First-principles data

| compound | space group | functional | remark | calculated band gap [eV] | lab value |
|---|---|---|---|---|---|
| Mn1 Na2 Rh2 S6 | #12 | HSE06 | - | 1.39 | - |
| Cu1 Li3 Te2 | #72 | HSE06 | - | 2.65 | - |
| Au1 Hf2 Mo1 | #123 | r2SCAN | - | 0.00 | - |
| Ag4 Co2 F9 | #15 | r2SCAN+U | - | 0.00 | - |
| demartinite (K2SiF6) | - | HSE06 | - | 9.97 | K2SiF6 (Fm-3m): optical gap 9.6 eV (powder, 7.3 K, exciton peak in synchrotron VUV luminescence excitation spectrum) |
| Ba1 Li2 O7 V2 | #155 | r2SCAN | - | 3.91 | - |
| Li1 O5 Pb1 V1 | #15 | HSE06 | - | 2.89 | - |
| Bi1 Co1 O6 Te1 | #163 | HSE06 | - | 3.22 | - |
| Ba3 Cd1 O9 Re2 | #164 | HSE06 | - | 1.25 | - |
| Rb1 S8 V4 | #12 | HSE06 | - | 0.37 | - |
| Co1 Cr1 In1 S3 | #11 | HSE06 | - | 0.84 | - |
| chalcopyrite BeSiN2 | - | GW (G₀W₀@r2SCAN) | - | 5.72 | - |
| Fe1 Ga1 O4 Zn1 | #74 | HSE06 | - | 3.05 | - |
| C9H11N3O2 | #9 | HSE06 | - | 3.84 | - |
| Bi1 Fe2 O6 Sn1 | #1 | HSE06 | - | 1.59 | - |
| Ce3 N6 Pu2 Ta1 | #12 | HSE06 | - | 0.00 | - |
| CsHBrF | Pm | HSE06 | - | 5.61 | - |
| N2 Ta1 Y1 | #62 | HSE06 | - | 0.00 | - |
| ordered YInSe0.5S1.5 | #156 | HSE06 | - | 1.36 | - |
| Tl4ErY3S8 | R-3m | HSE06 | 4f levels left out | 2.00 | - |
| Mg1 O4 Os1 | #65 | HSE06 | - | 1.72 | - |
| Ir1 Se2 | #2 | HSE06 | - | 0.84 | Ir1 Se2 (orthorhombic, Pnma): optical gap 1.0 eV (polycrystal, p-type, approximate value) |
| Ba2 Cu1 F14 Ti2 | #15 | HSE06 | - | 5.08 | - |
| C15H20N4 | C2/m | HSE06 | - | 3.70 | - |
| Br6 H2 Re1 | #14 | HSE06 | - | 2.43 | - |
| C8H4N4S2 | #14 | r2SCAN+rVV10 | - | 1.95 | - |
| Tl-2212 (Tl2Ba2CaCu2O8) | - | HSE06 | - | 0.57 | - |
| ordered Sr0.5Ca0.5MoO4 | #119 | GW (G₀W₀@r2SCAN) | - | 6.60 | - |
| ordered BaZr0.5Ti0.5O3 | #225 | GW (G₀W₀@r2SCAN) | - | 4.16 | BaZr0.5Ti0.5O3 (alloy, Pm-3m): band gap 3.3 eV (diffuse reflectance) |
| C18H16BrN | #2 | HSE06 | - | 3.93 | - |
| NASICON Ti2(PO4)3 | - | r2SCAN | - | 0.00 | - |
| Li3 O4 P1 | #62 | HSE06 | - | 7.87 | optical gap 8.16 eV (single crystal, 293 K, optical absorption edge at K = 100 cm-1) |